Calculated properties

1. YLaN2 (P4/mmm), (3,3) superlattice: PET-OMat-S (machine-learned potential) V/N 17 Å^3/atom
2. tetragonal perovskite TiBaO3: MACE-MPA-0 (machine-learned potential) V/N 13 Å^3/atom [observed: volume 12.86 Å³/atom (diffraction)]
3. AlScCu2O4 (R-3m), (1,1) superlattice: MS2 photon energy at which the absorption coefficient reaches 10 μm⁻¹ 2.327 eV, spectral reflectance at 589 nm 24.00 %, refractive index at 589 nm 2.920, extinction coefficient at 589 nm 0.035, refractive index at 193 nm 1.799, extinction coefficient at 193 nm 0.788
4. AuNiIr3 (P2/m), (1,1) superlattice: PBEsol+DMFT long-time d-shell moment in the paramagnet (maximum over sites) 0.295 Bohr magnetons, highest instantaneous on-site magnetic moment of the d electrons 1.038 Bohr magnetons, effective mass enhancement 1.317
5. SnGaHf4 (Pbcm), (2,2) superlattice: DFT (PBEsol) N(E) within ~0.4 eV of E_F 0.783 states/eV per atom
6. LuScSe4 (P4/nmm), 4 + 4 superlattice: DFT (PBEsol) E_f -1.4 eV atom⁻¹
7. Cd5ZnS2Te4 (P3m1): DFT (PBEsol) V/N 30 Å^3/atom
8. InScTe2 (P-3m1), (1,1) superlattice: DFT (PBEsol) E_f -0.8 eV atom⁻¹
9. PtNbGe (Pnma): r2SCAN meta-GGA E_f -0.6 eV atom⁻¹
10. Rh3RuHf4 (Amm2): PET-OMat-S (machine-learned potential) bulk modulus K 178 GPa
11. MnCoFe2 (P4/mmm), 3 + 3 superlattice: DFT (PBEsol) N(E) within ~0.4 eV of E_F 1.127 states/eV per atom, spin polarization near the Fermi level 5.13 %, maximum spin magnetic moment on a single atom 2.683 Bohr magnetons
12. Ga3Al3Pd4 (P2/m), (1,1) superlattice: SOGGA N(E) within ~0.4 eV of E_F 0.250 states/eV per atom
13. ZrNi2SiGe (P4/mmm), 2 + 2 superlattice: DFT (PBEsol) N(E) within ~0.4 eV of E_F 0.629 states/eV per atom
14. Mn2TaB (Cmcm): DFT (PBEsol) a-axis lattice constant 2.947 angstrom, b-axis length 8.780 angstrom, c-axis length 6.634 angstrom, mass density 11.67 g/cm3, mean nearest-neighbour distance 2.169 angstrom, mean bond length at the Ta site for 15-fold coordination 2.677 angstrom
15. GaTi2Sc2Ge (P4mm), (1,1) superlattice: DFT-LDA total magnetic moment per atom 0.0 Bohr magnetons per atom
16. Co4Ir2WMo (Amm2), (1,1) superlattice: r2SCAN meta-GGA mean bond length at the Mo site for 12-fold coordination 2.628 angstrom